As measured, LiNb3O8 (P21/c) has a band gap of 3.89 eV (powder, optical absorption edge).
Q: What does DD-RSH-CAM give for LiNb3O8 (Cm, #8)?
A: The theoretical VBM–CBM gap is 5.03 eV.

Q: What does PBEsol give for AuInSe2 (C2, #5)?
A: The a is 6.125 Å, the unit-cell parameter b is 6.028 Å, the D_calc is 7.637 g cm⁻³, the nearest-neighbor distance averaged over all atoms is 2.489 Å and the ∠(a, c) of the conventional cell is 91.12 degrees.

Q: What does HSE06 give for K2Ag2ThS4 (C2/m, #12)?
A: The effective mass of electrons is 0.59 m0.

Task: estimate the SG4 result for Rb2PdTe2 (Immm, #71).
Answer: mean atomic volume 34.4 Å3/atom

Q: What does HSE06 give for BaMgAu2Sn (I-4m2, #119) (remark: without LO-TO splitting)?
A: The highest Γ-point phonon frequency is 196 cm⁻¹.

Q: What does B1WC give for CsBr2 (C2/m, #12) (constrained to the FrBr2 lattice)?
A: The theoretical smallest direct gap is 3.207 eV.

Q: What does HSE12 give for In4AlAs4Sb (R3m)?
A: The theoretical VBM–CBM gap is 0.76 eV.

Measurements on CrAu4 (Au4X structure, I4/m) find an ordered moment of 3.2 μB (for Cr, literature magnetic measurement).
Q: What does optB88-vdW give for CrAu4 (C2/m, #12)?
A: The density of electronic states g(E) within roughly 0.4 eV on either side of the Fermi level is 0.465 states/eV per atom and the maximum atom-resolved spin moment is 3.539 μ_B.